indium tribromide (InBr3) [C2/m] was studied in r2SCANh, where its computed minimum vertical gap between the valence and conduction bands equals 4.00 eV.

Within LC-ωPBE, KY(TeO3)2 [Pnma] (geometry optimized with r2SCAN) is found to have a computed minimum vertical gap between the valence and conduction bands of 9.33 eV.

Within G0W0 from r2SCAN, caesium triborate (CsB3O5) [P212121] (geometry optimized with r2SCAN) is found to have a computed minimum vertical gap between the valence and conduction bands of 8.89 eV. When CsB3O5 (P212121) is measured, the optical gap is 7.42 eV (absorption edge).

Within mTASK, K3Ta2AsSe11 [Cc] (structure from r2SCAN with the rVV10 vdW correction) is found to have a computed minimum vertical gap between the valence and conduction bands of 2.00 eV.

B20 RuGe [P213] was studied in HSEsol, where its computed minimum vertical gap between the valence and conduction bands equals 0.70 eV. In experiments on it, the band gap is 0.15 eV (B20 cubic, ceramic, electrical resistivity).

Within HISS, h-yttrium manganate [P63cm] (structure optimized with r2SCAN+U) is found to have a computed minimum vertical gap between the valence and conduction bands of 3.51 eV. Experiment gives YMnO3 (P63cm) an optical gap of 1.28 eV (hexagonal, single crystal, 298 K, absorption edge).

marcasite-type ruthenium diphosphide [Pnnm] (geometry optimized with r2SCAN) was studied in QSGW, where its computed minimum vertical gap between the valence and conduction bands equals 1.59 eV.

KSb [P21/c] was studied in BEEF-vdW, where its computed minimum vertical gap between the valence and conduction bands equals 0.70 eV. In experiments on KSb (P21/c), the band gap is 0.9 eV.

CsGdHgSe3 [Cmcm] was studied in DFT (PBE), where its computed minimum vertical gap between the valence and conduction bands equals 1.32 eV. When it is measured, the band gap is 2.54 eV (orthorhombic, single crystal, (010) face).

Sr2SnS3F2 [Pnma] (geometry optimized with r2SCAN) was studied in r2SCANh, where its computed minimum vertical gap between the valence and conduction bands equals 3.18 eV.

apatite pentacalcium fluoride triphosphate was studied in r2SCAN0, where its computed minimum vertical gap between the valence and conduction bands equals 8.77 eV.

cristobalite-type boron orthophosphate (geometry optimized with r2SCAN) was studied in LC-ωPBE, where its computed minimum vertical gap between the valence and conduction bands equals 15.67 eV.